Calculated properties

Crystal; Space group; System; Functional; Remark; Result; expt.
Sc2LuLaO6; P-3m1; -; SevenNet-0 (machine-learned potential); -; volume 14 Å³ per atom; -
Sb4PI; P4mm; -; rev-vdW-DF2; -; "lattice constant a 3.873 Å; density 5.926 g/cm³"; -
ordered Sn0.25Si0.75C; P-43m; uniaxially strained by -1.6% along [111]; HSE06@PBE; -; theoretical band gap 2.4 eV; -
SnGe3O8; Cmmm; -2.4% uniaxial strain along [010]; PBE+D3; -; electron effective mass 0.21 electron masses; -
Rh3W; P6_3/mmc; -; DFT-r2SCAN; -; theoretical band gap 0.0 eV; -
CaGeCO; P3m1; -; rSCAN; -; volume 17 Å³ per atom; -
TiVSi4; F222; -; AM05; -; density of states within about 0.2 eV of the Fermi level 0.330 states/eV per atom; -
ordered Ge0.75Si0.25; P3m1; uniaxially strained by -1% along [0001]; PET-MAD-S 1.6 (machine-learned potential); without LO-TO splitting; highest zone-center phonon 398 cm⁻¹; -
SnSi4C5; Imm2; -; PET-MAD-S 1.6 (machine-learned potential); -; formation energy -0.1 eV per atom; -
B2 AuZn; Pm-3m; -; WC; -; volume 15 Å³ per atom; volume 15.48 Å³/atom (diffraction)
PbSi3; R3m; cell parameters taken from SnSi3; DFT-r2SCAN; -; density of states within about 0.2 eV of the Fermi level 0.072 states/eV per atom; -
GaInScN3; C2/m; -; DFT (LDA); doubtful: it includes the strain energy of another functional's geometry; energy relative to the Imm2 order -10.17 meV/atom; -
Mg3Cd3SeTe5; P3m1; +2.4% biaxial strain in the (10-10) plane; DFT-r2SCAN; -; "lattice constant c 22.80 Å; density 4.569 g/cm³; mean distance to the nearest neighbour 2.771 Å; shortest distance from Cd to its first shell of neighbours 2.731 Å; longest distance from Cd to its first shell of neighbours 2.876 Å; strain normal to the (10-10) plane -2.364 %"; -
AlGa2P2As; P3m1; uniaxially strained by +2% along [1-100]; DFT-PBEsol; -; "energy relative to the unstrained cell 3.183 meV/atom; uniaxial stress, positive in tension 2.472 GPa"; -
ordered In0.5Ga0.5N; R-3m; -; WC; -; theoretical band gap 0.5 eV; In0.5Ga0.5N (alloy, wurtzite, P63mc): band gap 1.75 eV (film, 295 K, optical absorption)
Al4CuRh; P4/mmm; at p = 10 GPa; DFT-PBEsol; -; theoretical band gap 0.0 eV; -